{"formula": "TiGe2O6", "sg": "P42/mnm, No. 136", "xc": "HSE06", "calculated least direct gap [eV]": 3.27, "calculated band gap with spin-orbit coupling [eV]": 3.27}
{"formula": "ZnAl2S4", "sg": "Fd-3m", "xc": "HSE06", "calculated least direct gap [eV]": 3.47}
{"formula": "2H-molybdenum diselenide", "sg": "P63/mmc, No. 194", "xc": "rev-vdW-DF2", "calculated least direct gap [eV]": 1.42, "measured": "smallest direct gap 1.47 eV (single crystal, optical absorption)"}
{"formula": "ZrSnO3", "sg": "Amm2", "xc": "HSE06", "calculated least direct gap [eV]": 3.41}
{"formula": "BaSr4O5", "sg": "I4/m", "xc": "HSE06", "calculated least direct gap [eV]": 4.08, "calculated band gap with spin-orbit coupling [eV]": 4.06}
{"formula": "K2Cd(N3)4", "sg": "C2/m", "xc": "HSE06", "calculated least direct gap [eV]": 4.18}
{"formula": "Mg3ZnO4", "sg": "Pm-3m, No. 221", "xc": "HSE06", "calculated least direct gap [eV]": 5.29, "density [g/cm³]": 4.46, "energy above competing phases [meV/atom]": 30}
{"formula": "ZnZrN2", "sg": "Pna21, No. 33", "xc": "HSE06", "calculated least direct gap [eV]": 4.04}